Computed values

Within RPBE, FeGe2 (Fmmm) ((110) in-plane biaxial strain of +2%) (remark: doubtful: the run may have ended in a false, metastable or unconverged electronic or spin state) is found to have a density of states N(E) averaged over approximately EF ± 0.4 eV of 0.452 states/eV per atom and a largest atomic spin magnetic moment of 1.452 μB. In the lab, unstrained FeGe2 (I4/mcm) shows an ordered moment of 1.2 μB (for Fe).
NaMgF3 (Pm-3m) was studied in GGA-PBE, where its calculated direct band gap equals 6.526 eV.
Sb4P3I3 (Pm) (at 3 GPa) was studied in WC, where its cell volume per atom equals 27 Å³/atom.
TiMoRu3Ir3 (P4mm) was studied in vdW-DF2, where its cell volume per atom equals 16 Å³/atom.
6H-SiC (P6_3mc) ((0001) in-plane biaxial strain of +1.5%) was studied in GFN1-xTB (tight binding), where its mh* (harmonic average over directions) equals 0.736 m_0, its E_strained − E_unstrained equals 7.586 meV/atom and its average of the two in-plane principal stresses (tension taken as positive) equals 7.007 GPa. When SiC (6H, P63mc) is measured, the hole mass is 1 m_e (p-type, Hall measurements).
In4GaAlN6 (P3m1) ([11-20] axis strained uniaxially by -1%) was studied in HSE06@PBE, where its calculated direct band gap equals 1.317 eV.
B33 ZrAl was studied in r²SCAN, where its heat of formation equals -0.5 eV per atom. In experiments on it, the formation enthalpy is -0.44 eV/atom.
GeSi5 (P3m1) was studied in WC, where its calculated direct band gap equals 1.282 eV.
Within TPSS, Tl2SbCl (P-6m2) is found to have a density of states N(E) averaged over approximately EF ± 0.2 eV of 0.426 states/eV per atom.
PbSiS2F2 (Pmn2_1) was studied in rev-vdW-DF2, where its CBM effective mass equals 1.79 m_0.
Within GGA-PBEsol, K2Ge2Br3I3 (Cm) is found to have a crystallographic density Dx of 3.738 g/cc, an avg. NN distance rNN of 2.826 Å, a unit cell dimension a of 8.126 Å, a b of 8.065 Å, a lattice constant c of 11.47 Å and a cell angle beta (conventional cell) of 93.76 degrees.
NbRuAgAl (F-43m) was studied in PET-OMAD-S (machine-learned potential) (remark: without LO-TO splitting), where its ω_max(Γ) equals 258 cm^-1.
Within PET-OMat-S (machine-learned potential), ordered KTa0.5Nb0.5O3 (P4/mmm) ([001] axis strained uniaxially by -1.2%) is found to have a cell volume per atom of 13 Å³/atom.
Within r²SCAN, ordered Sn0.5Ge0.5O2 (Cmmm) (remark: without LO-TO splitting) is found to have an ω_max(Γ) of 808 cm^-1.
Within MACE-MPA-0 (machine-learned potential), FePt2Ni (P4/mmm) is found to have a cell volume per atom of 14 Å³/atom.
BeSc3PS4 (P-43m) was studied in PET-OMat-S (machine-learned potential), where its wavenumber of the lowest-lying optical phonon at the Brillouin zone centre (negative if imaginary) equals 61.76 cm^-1.
Within PBE+D3(BJ), NbWS2Se2 (P3m1) (-1.6% biaxial strain in the (0001) plane) is found to have a unit cell dimension a of 3.233 Å, a lattice constant c of 12.36 Å, a crystallographic density Dx of 7.399 g/cc, an avg. NN distance rNN of 2.468 Å, a smallest first-neighbour distance of selenium of 2.536 Å and a d_max from Se to its first coordination shell of 2.572 Å.
PbAl2HfO6 (P4/mmm) was studied in SCAN, where its CBM effective mass equals 0.52 m_0.
LaFeSi (P4/nmm) ([110] axis strained uniaxially by -1%) was studied in r²SCAN, where its cell volume per atom equals 20 Å³/atom.
Within GGA-PBE, CoTi (Pm-3m) is found to have a cell volume per atom of 13 Å³/atom.
Within GGA-PBEsol, Al2SiO5 (Pnnm) ([001] axis strained uniaxially by +4.5%) is found to have a cell volume per atom of 11 Å³/atom. Measurements on unstrained Al2SiO5 (Pnnm) find a volume of 10.71 Å³/atom (295 K, diffraction).
Mn2Sb2O5 (P-3m1) was studied in SCAN (remark: doubtful), where its density of states N(E) averaged over approximately EF ± 0.2 eV equals 0.050 states/eV per atom and its spin polarisation of the electronic states near the Fermi level equals 83.37 %.
Ba3Hf2SnO9 (P-3m1) was studied in GGA-PBEsol (remark: doubtful), where its mh* (harmonic average over directions) equals 1.123 m_0.
Cs3NaFe2F8 (C2) was studied in PBE+U, where its cell volume per atom equals 19 Å³/atom.